First-principles data

Compound; Symmetry; experiment; Functional; Result
zinc phosphorus trisulfide; R-3, #148; Zn2P2S6 (C2/m): band gap 3.5 eV; hybrid DFT (HSE06); calculated band gap 3.23 eV
F3 K3 Mo2 O6; P6_3/mmc, #194; -; DFT (r2SCAN); "mean Bader charge (K) 0.90 e; mean Bader charge (Mo) 2.76 e; mean Bader charge (O) -0.99 e; mean Bader charge (F) -0.77 e"
La3Ir4Ge4; Immm; -; DFT (r2SCAN); "absorption of a small sphere in water (400 to 700 nm) 15 μm²/μm³; absorption of a small sphere in water (700 to 1350 nm) 5.6 μm²/μm³"
B2 Ga1 Mn2; Cmmm, #65; -; DFT (r2SCAN); "interband ε2 (3 eV) 13; interband ε2 (5 eV) 9.3"